Calculated properties

CrPtO2 (C2/m, No. 12); DFT-PBE (remark: doubtful: it includes the strain energy of another functional's geometry); E_form -1.45 eV per atom
SnGeSi2O8 (P3m1, No. 156); SCAN; calculated band-gap energy 3.23 eV
HfZr3O8 (R-3m, No. 166); MACE-MPA-0 (machine-learned potential); Hill-averaged shear modulus GH 86.88 GPa; polycrystalline Young's modulus (Hill) 232.0 GPa; elastic stiffness constant C11 347.7 GPa; elastic stiffness constant C12 148.5 GPa; elastic stiffness constant C13 206.6 GPa; elastic stiffness constant C33 292.8 GPa
La3YO6 (R-3, No. 148); SCAN; calculated band-gap energy 4.26 eV
Sn3SiO8 (R-3, No. 148), uniaxially strained by +3% along [11-20]; DFT (LDA); electron effective mass 0.17 m_e
2H-WSe2; DFT (LDA); calculated min. direct gap 1.507 eV; vs lab value: smallest direct gap 1.71 eV (2H, 77 K, A exciton transition energy, exciton binding not added)
ScBN2 (P4/mmm); PET-OMAD-S (machine-learned potential); Hill-averaged shear modulus GH 166.5 GPa; polycrystalline Young's modulus (Hill) 403.5 GPa; elastic stiffness constant C11 541.7 GPa; elastic stiffness constant C12 20.42 GPa; elastic stiffness constant C13 140.0 GPa; elastic stiffness constant C33 413.9 GPa
AgHf2Sb3 (P-4m2); PET-OMat-S (machine-learned potential); mean atomic volume 23.0 Å3/atom
B2 WMo; DFT (LDA) (remark: doubtful); mean Fermi velocity ⟨vF⟩ 6.142 10⁵ m/s
Mn3Fe8Co (R32, No. 155); PET-OMat-S (machine-learned potential); elastic stiffness constant C44 110.8 GPa; ν_VRH 0.212; longitudinal acoustic velocity (polycrystalline average) 6.151 km s⁻¹; polycrystalline transverse sound velocity 3.717 km s⁻¹; θD from elastic constants 562.8 K
ScCrH2 (Pmmm), +1% uniaxial strain along [001]; DFT-PBE; DOS near EF (about ±0.2 eV) 0.417 states/eV per atom; mean Fermi velocity ⟨vF⟩ 3.218 10⁵ m/s; spin polarisation near the Fermi level -11.62 %; maximum atom-resolved spin moment 1.789 μ_B
cubic perovskite YAlO3 (Pm-3m); HSEsol; calculated band-gap energy 4.28 eV
Pb2FeB2O6 (P21/c, No. 14); PBE+U; E_form -2.15 eV per atom
La6AgIn (P-6m2); MACE-MPA-0 (machine-learned potential) (remark: without LO-TO splitting); highest-frequency Γ mode without LO–TO splitting 130 cm^-1
TiCu (P-6m2, No. 187); DFT (LDA) (remark: doubtful: it includes the strain energy of another functional's geometry); E_form 0.09 eV per atom; vs lab value: TiCu (P4/nmm): formation enthalpy -22.25 kJ/mol (calorimetry)
Ba2ZrPbO6 (P4/mmm, No. 123), +2% axial strain along [110] at fixed cross-section; DFT-PBEsol; strain energy per atom 4.214 meV/atom; longitudinal stress in uniaxial tension (+) or compression (−) 4.697 GPa
Mg3Zn2O5 (R-3m, No. 166), -3% axial strain along [1-100] at fixed cross-section; SevenNet-l3i5 (machine-learned potential); strain energy per atom 7.861 meV/atom; longitudinal stress in uniaxial tension (+) or compression (−) -8.741 GPa
MgAl2S2Se2 (C2), on the lattice of MgGa2S2Se2; PBE0@PBE; calculated band-gap energy 4.57 eV
1T-PtSe2 (P-3m1), -2% biaxial strain in the (0001) plane; DFT (LDA); mean atomic volume 19.0 Å3/atom; vs lab value: unstrained PtSe2 (P-3m1): volume 20.18 Å³/atom (diffraction)
Pt3Zn3AlGe (Amm2, No. 38); DFT-PBE; theoretical density 12.05 g cm⁻³; avg. NN distance rNN 2.612 Å; a 3.908 Å; lattice constant b 8.051 Å; c 7.717 Å; average Ge-site bond length (10 nearest neighbors) 2.773 Å
Fe (Fm-3m, No. 225); DFT (LDA); DOS near EF (about ±0.2 eV) 1.569 states/eV per atom; mean Fermi velocity ⟨vF⟩ 3.890 10⁵ m/s; Hill-averaged shear modulus GH 200.6 GPa; polycrystalline Young's modulus (Hill) 504.0 GPa; vs lab value: Fe (Im-3m): shear modulus 81 GPa (industrial pure iron); Fe (ferrite (bcc), Im-3m): Young's modulus 211 GPa (293 K, dynamic technique)
Al4PNS3 (P-6m2, No. 187); DFT-PBE; theoretical density 2.677 g cm⁻³; avg. NN distance rNN 2.335 Å; a 7.477 Å; c 3.192 Å; average N-site bond length (6 nearest neighbors) 2.341 Å
PbZnS2 (P-6m2), at 1.5 GPa; rev-vdW-DF2; mean atomic volume 26.3 Å3/atom
ZrNiP (P-62m, No. 189); SevenNet-l3i5 (machine-learned potential); lowest optical phonon frequency at Γ (imaginary shown as negative) 107.9 cm^-1
CaGa2 (P63/mmc), -1% biaxial strain in the (0001) plane; PET-OMat-S (machine-learned potential); strain energy per atom 1.608 meV/atom; direction-averaged in-plane stress σip (positive for tension) -1.207 GPa
Pt4S3Se3Te2 (Pm, No. 6), uniaxially strained by +3% along [100]; PBE+D3(BJ); maximum first-shell Te–neighbour separation r_max 2.672 Å; mean ε_trans -0.466 %
Si3C (P-4m2, No. 115), (001) plane strained biaxially by +1.2%; SevenNet-0 (machine-learned potential) (remark: doubtful: it relaxed to a cell whose proportions differ from the given one's by over 8%); mean atomic volume 14.6 Å3/atom
Pd2GeSi (P21, No. 4); DFT-PBE; theoretical density 8.270 g cm⁻³; avg. NN distance rNN 2.503 Å; a 4.968 Å; lattice constant b 4.732 Å; c 5.389 Å; cell angle beta (conventional cell) 96.30 deg
ZrNbRu2Si2 (Pm, No. 6), (010) plane strained biaxially by -1%; DFT-PBEsol; mean atomic volume 14.9 Å3/atom
NbP (P-6m2, No. 187), (0001) plane strained biaxially by +1.5%; PET-MAD-S 1.6 (machine-learned potential); mean atomic volume 16.3 Å3/atom
Sc2TiBiO6 (R3, No. 146), (11-20) plane strained biaxially by +1.6%; DFT-PBEsol; mean atomic volume 12.5 Å3/atom
PbTe, ultrathin sheet; SevenNet-l3i5 (machine-learned potential); lowest optical phonon frequency at Γ (imaginary shown as negative) 28.78 cm^-1